DFT results

Within DFT-PBEsol, TaCr2Mn [F-43m] (+2.4% biaxial strain in the (111) plane, other dimensions held) is found to have a minimum optical phonon frequency ω_min at the Γ point (imaginary modes negative) of 198.9 cm-1.
Within DFT-r2SCAN, antifluorite Mg2C is found to have a minimum optical phonon frequency ω_min at the Γ point (imaginary modes negative) of 381.2 cm-1, an average ε_∞ of 7.758, a polarization-averaged long-wavelength refractive index of 2.785 and a signed birefringence (n_ε − n_ω) of 0.000.
Within DFT-r2SCAN, LaCuO [P4/nmm] (remark: doubtful) is found to have a minimum optical phonon frequency ω_min at the Γ point (imaginary modes negative) of -60.82 cm-1.
ScPtCuIn [F-43m] (lattice fixed to that of ScPtPdIn) was studied in DFT-r2SCAN, where its minimum optical phonon frequency ω_min at the Γ point (imaginary modes negative) equals 68.68 cm-1, its electron-phonon coupling strength λ equals 0.734 and its electron mean free path λ (300 K) equals 3.775 nm.
Within DFT-r2SCAN, In2Al5As4Sb3 [R3m] (lattice fixed to that of Ga2Al5As4Sb3) is found to have a minimum optical phonon frequency ω_min at the Γ point (imaginary modes negative) of 24.47 cm-1.
Zn2GeSiN4 [I-4] was studied in GAM, where its minimum optical phonon frequency ω_min at the Γ point (imaginary modes negative) equals 176.7 cm-1, its average ε_∞ equals 5.295, its polarization-averaged long-wavelength refractive index equals 2.301 and its signed birefringence (n_ε − n_ω) equals -0.012.
Ta8Hg [I4/mmm] was studied in PET-MAD-S 1.6 (machine-learned potential), where its minimum optical phonon frequency ω_min at the Γ point (imaginary modes negative) equals 54.59 cm-1.
WReS4 [P-6m2] was studied in r2SCAN+D3(BJ), where its minimum optical phonon frequency ω_min at the Γ point (imaginary modes negative) equals 27.44 cm-1.
Within DFT-PBEsol, VFeF6 [R-3] (-1% biaxial strain in the (0001) plane) is found to have a minimum optical phonon frequency ω_min at the Γ point (imaginary modes negative) of 61.36 cm-1.
AgRhSnS4 [Imma] was studied in PET-OMAD-S (machine-learned potential), where its minimum optical phonon frequency ω_min at the Γ point (imaginary modes negative) equals 67.92 cm-1, its lattice thermal conductivity (κ_xx + κ_yy + κ_zz)/3 at 300 K equals 3.654 W/m·K and its orientation-averaged phonon thermal conductivity at 300 K for isotopically pure material equals 3.683 W/m·K.
LaIrSb [P63/mmc] was studied in PET-OMat-S (machine-learned potential), where its minimum optical phonon frequency ω_min at the Γ point (imaginary modes negative) equals -27.80 cm-1.
Mg2Cd4TeSSe4 [C2/m] (-2.25% biaxial (001) strain at constant perpendicular cell length) was studied in DFT-PBEsol, where its minimum optical phonon frequency ω_min at the Γ point (imaginary modes negative) equals 22.06 cm-1.
Within DFT-HSE06, MgNbOsGa [F-43m] is found to have a minimum optical phonon frequency ω_min at the Γ point (imaginary modes negative) of 165.3 cm-1.
CdZnTe2 [Pmm2] (biaxially strained by +1% in the (001) plane) was studied in DFT-PBEsol, where its minimum optical phonon frequency ω_min at the Γ point (imaginary modes negative) equals 28.31 cm-1.
Within PET-OMAD-S+D3(BJ) (machine-learned potential), MgBi4O8 [P-1] (-1% biaxial strain in the (001) plane) is found to have a minimum optical phonon frequency ω_min at the Γ point (imaginary modes negative) of 49.33 cm-1.
Hg3SSeTe [Imm2] was studied in PET-OMat-S (machine-learned potential), where its minimum optical phonon frequency ω_min at the Γ point (imaginary modes negative) equals 17.83 cm-1.
Experimentally, PdTe (P63/mmc) has a resistivity of 61.7 μΩ cm (NiAs-type hexagonal, single crystal, 300 K, four-probe resistivity) and an electron–phonon coupling constant of 0.7 (polycrystal, by McMillan's formula, McMillan formula from Tc and a Debye temperature of 200 K). NiAs-type PdTe was studied in DFT-PBEsol, where its minimum optical phonon frequency ω_min at the Γ point (imaginary modes negative) equals 76.27 cm-1, its phonon contribution to the basal-plane electrical resistivity at 300 K equals 28.52 micro-ohm cm, its c-axis ρ_e-ph at 300 K equals 18.82 micro-ohm cm, its electron-phonon coupling strength λ equals 0.814 and its electron mean free path λ (300 K) equals 5.085 nm.
Cd2OSe [I-42d] was studied in WC, where its minimum optical phonon frequency ω_min at the Γ point (imaginary modes negative) equals 38.62 cm-1.
Within DFT (LDA), NiZnAs [F-43m] is found to have a minimum optical phonon frequency ω_min at the Γ point (imaginary modes negative) of 173.8 cm-1.
Within PET-MAD-S 1.6 (machine-learned potential), InGa6Sb7 [I-4m2] is found to have a minimum optical phonon frequency ω_min at the Γ point (imaginary modes negative) of 33.76 cm-1, a lattice thermal conductivity (κ_xx + κ_yy + κ_zz)/3 at 300 K of 16.61 W/m·K, a lattice thermal conductivity perpendicular to the c axis at 300 K of 19.46 W/m·K and an orientation-averaged phonon thermal conductivity at 300 K for isotopically pure material of 16.82 W/m·K.
ZrNbSn [I4/mmm] (biaxially strained by +1% in the (110) plane) was studied in DFT-PBEsol, where its minimum optical phonon frequency ω_min at the Γ point (imaginary modes negative) equals 83.67 cm-1.
Within SevenNet-l3i5 (machine-learned potential), Ca2CdSe3 [Immm] is found to have a minimum optical phonon frequency ω_min at the Γ point (imaginary modes negative) of -58.93 cm-1.
Within DFT-r2SCAN, Sr4SbTe2Cl [I4/mmm] (biaxially strained by +1.2% in the (100) plane) is found to have a minimum optical phonon frequency ω_min at the Γ point (imaginary modes negative) of 17.63 cm-1, an average ε_∞ of 5.422 and a polarization-averaged long-wavelength refractive index of 2.329.
PbBiO2F [P21/m] (+1.5% uniaxial strain along [001]) was studied in DFT-PBEsol, where its minimum optical phonon frequency ω_min at the Γ point (imaginary modes negative) equals 56.87 cm-1, its average ε_∞ equals 5.055 and its polarization-averaged long-wavelength refractive index equals 2.248.